DFT results

r²SCAN gives AuLiTe (P63mc) (spin polarization neglected) a mean atomic volume of 22.4 Å³/atom. GGA-PBE predicts that β-TaON (P21/c) has a mean atomic volume of 10.9 Å³/atom. In the lab, TaON (P21/c) shows a volume of 10.66 Å³/atom (diffraction). HSE06+D3 predicts that Bi2O2Se (I4/mmm) has a mean atomic volume of 17.6 Å³/atom. In the lab, it shows a volume of 18.49 Å³/atom (diffraction). r2SCAN+rVV10 predicts that Nb5Ti2C (C2/m) has a mean atomic volume of 16.0 Å³/atom. HSE predicts that Au2LiNaS4 (C2/m) has a mean atomic volume of 21.3 Å³/atom. r2SCAN+U predicts that VCoPb2O5 (Pnma) has a mean atomic volume of 13.3 Å³/atom. r²SCAN gives SnCs2Te3 (C2/m) a mean atomic volume of 49.5 Å³/atom. r²SCAN gives Ba5SrO10C2 (P1) a mean atomic volume of 15.2 Å³/atom. vdW-DF-cx gives rhombohedral YOCl a mean atomic volume of 19.4 Å³/atom. When YOCl (P4/nmm) is measured, the volume is 16.75 Å³/atom (diffraction). r²SCAN gives ScGdBaO4 (Cmcm) a mean atomic volume of 14.8 Å³/atom. GGA-PBE predicts that Fe2VB (Fm-3m) has a mean atomic volume of 9.6 Å³/atom. r2SCAN+U predicts that CoK3F6 (P-1) has a mean atomic volume of 15.9 Å³/atom. r²SCAN predicts that BiLiO2 (Ibam) has a mean atomic volume of 14.3 Å³/atom. As measured, it has a volume of 14.51 Å³/atom (diffraction). GGA-PBE predicts that Co3La2 (P-3m1) has a mean atomic volume of 23.4 Å³/atom. When Co3La2 (Cmce) is measured, the volume is 19.59 Å³/atom (diffraction). GGA-PBE gives CaLiAs (P63/mmc) a mean atomic volume of 20.9 Å³/atom. r2SCAN+rVV10 gives PbGe7Te8 (R3m) a mean atomic volume of 28.4 Å³/atom.